Sc4GaS2 (space group Cmcm) by r2SCAN → bulk modulus 91 GPa
Pd₃Ge₄ (space group R3̄m) by r2SCAN → bulk modulus 121 GPa
ZnNiSi2O6 (space group C2/c) by r2SCAN → bulk modulus 109 GPa
Hf₈C₅ (space group R3̄m) by r2SCAN → bulk modulus 178 GPa
U₂RuC₂ (space group I4/mmm) by r2SCAN → bulk modulus 182 GPa
CaVO2 (space group Fd-3m) by r2SCAN+U → bulk modulus 147 GPa
tetragonal Ba₂MgSi₂O₇ by r2SCAN → bulk modulus 90 GPa [experiment: Ba2MgSi2O7 (C2/c): bulk modulus = 85 GPa (high-pressure synchrotron X-ray diffraction)]
Ag₂CdSiSe₂S₂ (space group Pc) by r2SCAN → bulk modulus 55 GPa
Sr₃Al₂O₆ (space group R3̄c) by r2SCAN → bulk modulus 103 GPa
Ti₅Os (space group C2/m) by r2SCAN → bulk modulus 148 GPa
Sr3TiNb4O15 (space group Pc) by r2SCAN → bulk modulus 125 GPa
Mg₂WO₅ (space group Cmcm) by r2SCAN → bulk modulus 133 GPa
27R-SiC by r2SCAN → bulk modulus 228 GPa [experiment: SiC (phase not stated): bulk modulus = 220 GPa (approximate)]
Y₃GaC (space group Pm3̄m) by r2SCAN → bulk modulus 84 GPa
LaIrAs (space group I4₁md) by r2SCAN+rVV10 → bulk modulus 129 GPa
Rh2O3 (space group R-3c) by PBEsol → bulk modulus 256 GPa
ZnAlPS (space group R3m) by r2SCAN+rVV10 → bulk modulus 85 GPa
Ca₂Sc₂Sn₂O (space group I4/mmm) by r2SCAN+rVV10 → bulk modulus 66 GPa
K₂NaGaAs₂ (space group Ibam) by r2SCAN+rVV10 → bulk modulus 26 GPa
HoMn₂Al₂C (space group P4/mmm) by r2SCAN → bulk modulus 139 GPa
Zr₈C₅ (space group R3̄m), no spin by r2SCAN → bulk modulus 159 GPa
Sc₅SbSe₄ (space group R3̄m) by r2SCAN → bulk modulus 83 GPa
Au4Tl2Si (space group C2/m) by r2SCAN → bulk modulus 65 GPa
Na₂MoO₄ (space group Fd3̄m) by r2SCAN → bulk modulus 60 GPa
K₂SiAs₂ (space group Ibam) by r2SCAN → bulk modulus 24 GPa
CaV₄Se₈ (space group F4̄3m) by r2SCAN → bulk modulus 52 GPa
BaRh3Ga2 (space group P6/mmm) by r2SCAN → bulk modulus 126 GPa
NaTl₃Te₂ (space group C2/m) by r2SCAN+rVV10 → bulk modulus 13 GPa
Cr₇(PO₄)₆ (space group P1̄) by r2SCAN+U → bulk modulus 142 GPa
InSbSe (space group Pnma) by r2SCAN → bulk modulus 24 GPa
K₅ThF₉ (space group Cmc2₁) by r2SCAN+rVV10 → bulk modulus 35 GPa
NdNiSiN (space group P4/nmm) by PBEsol → bulk modulus 158 GPa